TmMn2Ge2 (space group I4/mmm) by PET-OMat-S (machine-learned potential) => volume 16.5 Å³/atom
Ag3P11 (space group Cm), at p = 4.5 GPa by DFT-PBEsol => volume 18.6 Å³/atom [experimental value: Ag3P11 (Cm) at ambient pressure: volume 20.31 Å³/atom (diffraction)]
LaB6 (space group Pm-3m) by rVV10 => volume 10.3 Å³/atom [experimental value: volume 10.26 Å³/atom (diffraction)]
Hf2Fe2Ir2AlGa (space group P-4m2) by DFT-r2SCAN => volume 14.5 Å³/atom
InGa7Te3Se5 (space group P3m1), +3% (0001) biaxial strain by r2SCAN+D3(BJ) => volume 28.3 Å³/atom
rhombohedral perovskite KNbO3, -4.5% (11-20) biaxial strain by DFT (LDA) => volume 11.8 Å³/atom [experimental value: unstrained KNbO3 (P4mm): volume 12.98 Å³/atom (diffraction)]
SrScNi2Ga2 (space group P-3m1) by DFT-PBEsol => volume 18.6 Å³/atom
Ti3Cu4 (space group I4/mmm) by DFT-PBEsol => volume 13.4 Å³/atom [experimental value: volume 13.86 Å³/atom (diffraction)]
Mg2Mo4NiRh5 (space group I4/mmm), +2% (001) biaxial strain by DFT-PBEsol => volume 14.5 Å³/atom
Y2Co2CIn2 (space group C2/m) by PET-OMat-S (machine-learned potential) => volume 18.9 Å³/atom
BaSr2Ti3O9 (space group P4/mmm), +0.5% (100) biaxial strain by DFT-r2SCAN => volume 12.3 Å³/atom
KMgBiBr6 (space group P312), at 3 GPa by DFT-HSE06 => volume 31.0 Å³/atom
Nb2Mo3N5 (space group P-6m2) by DFT-r2SCAN => volume 10.4 Å³/atom
Ba2TlPCl2 (space group P-6m2), +1.5% biaxial strain in the (0001) plane by MS2 => volume 35.4 Å³/atom
C14H14Cl2HgN2O (space group P-1) by HSE06+D3 => volume 11.2 Å³/atom [experimental value: volume 11.55 Å³/atom (293 K, diffraction)]
C18H4Cl4N4S4 (space group P-1), at p = 2 GPa by PET-MAD-S 1.6+D3(BJ) (machine-learned potential) => volume 12.2 Å³/atom [experimental value: C18H4Cl4N4S4 (P-1) at ambient pressure: volume 13.47 Å³/atom (93 K, diffraction)]
In5Ga3P8 (space group C2/m) by DFT-r2SCAN => volume 19.3 Å³/atom
Cs2YScS4 (space group P-3m1) by DFT-PBEsol => volume 26.4 Å³/atom
GeS2 (space group P41212) by DFT-r2SCAN => volume 23.9 Å³/atom [experimental value: GeS2 (I-42d): volume 22.88 Å³/atom (diffraction)]
tetradymite-type Bi2Te2Se (space group R-3m), -1.5% uniaxial strain along [1-100] by r2SCAN+D3(BJ) => volume 32.8 Å³/atom
MnCuCo4Sn2 (space group P4/mmm), +0.75% (001) biaxial strain by DFT-PBEsol => volume 12.8 Å³/atom
CrInTe4 (space group P2/m) by MACE-MPA-0 (machine-learned potential) => volume 29.8 Å³/atom
Be2Mg5ZnS8 (space group C2) by DFT-HSE06 => volume 19.9 Å³/atom
InLaGe2O7 (space group C2/m) by MACE-MPA-0 (machine-learned potential) => volume 14.4 Å³/atom